formula  space group  method  computed band gap [eV]  observed
KSbS₂  R3̄m  HSE06  1.55  KSbS2 (C2/c): band gap 1.67 eV (polycrystal, 300 K, database entry flagged as not calculated)
Li₂Mn(OH)₆  R3  r2SCAN+rVV10  3.31  -